As measured, HfNCl (R-3m) has a highest zone-centre phonon of 633 cm⁻¹ (Raman spectroscopy). PBE+D3(BJ) predicts that beta-HfNCl (remark: without LO-TO splitting) has a highest Γ-point phonon frequency of 620 cm^-1.